Al5P4As (I-4), on the lattice of Al5P4Sb by HSE06@PBE => calculated E_g (direct) 2.718 eV
L10 NiCu by PBE => average volume per atom 11.3 Å^3/atom
Li2TiWO6 (R3), at 9 GPa by PW91 => calculated E_g (direct) 3.575 eV
cubic dilithium sulfide by PBE => lowest zone-center optical phonon frequency (negative if imaginary) 319.2 cm-1, ε_∞ (isotropic average) 3.874, direction-averaged n(0) 1.968, birefringence (n_e − n_o) 0.000
Ge2SiN4 (Cc, No. 9), -4.5% (010) biaxial strain by PBE => effective mass of electrons 0.34 mₑ
VTaO4 (Cmmm, No. 65) by r²SCAN => net spin moment 0.33 μB/atom
ZnC6 (P6/mmm, No. 191) by PBEsol => mass density 2.151 g/cm³, mean nearest-neighbor separation 1.740 Å, lattice parameter a 4.259 Å, length of lattice vector c 6.756 Å, mean distance between the zinc site and the 12 closest atoms 3.664 Å
ordered Ge0.5Si0.5C (P3m1, No. 156) by PBEsol => average volume per atom 11.1 Å^3/atom
HfSnS2Se2 (P2/m), -1.5% biaxial strain in the (100) plane by PET-OMat-S+D3(BJ) (machine-learned potential) => lowest zone-center optical phonon frequency (negative if imaginary) 38.41 cm-1
BCT-zinc monoxide by PET-OMAD-S (machine-learned potential) => average volume per atom 12.3 Å^3/atom; vs lab value: ZnO (P63mc): volume = 11.90 Å³/atom (293 K, diffraction)
moly disulfide (MoS2), free-standing 2D crystal, uniaxially strained by +3% along a shortest lattice vector by GFN1-xTB (tight binding) => harmonic average of the effective mass of holes over crystal directions 1.076 mₑ, strain-induced change in total energy 6.348 meV/atom, 2D uniaxial stress σ (positive in tension) 2.110 N/m
MoCrB4 (P6/mmm, No. 191) by WC => density of electronic states g(E) within roughly 0.4 eV on either side of the Fermi level 0.470 states/eV per atom, maximum local spin moment 1.882 μ_B
Na6S5O (P31m), -1.5% biaxial strain in the (0001) plane by BLYP => strain-induced change in total energy 2.028 meV/atom, mean in-plane normal stress in the tension-positive convention -0.933 GPa
C3Si5 (Pm, No. 6) by r²SCAN => density of electronic states g(E) within roughly 0.2 eV on either side of the Fermi level 0.136 states/eV per atom
CaMg2Sb2 (P-3m1, No. 164) by HSE06@PBE => calculated bandgap 1.33 eV
ordered Si0.5Sn0.5 (C2/c, No. 15), -1% (001) biaxial strain by GFN1-xTB (tight binding) => strain-induced change in total energy 1.511 meV/atom, mean in-plane normal stress in the tension-positive convention -0.891 GPa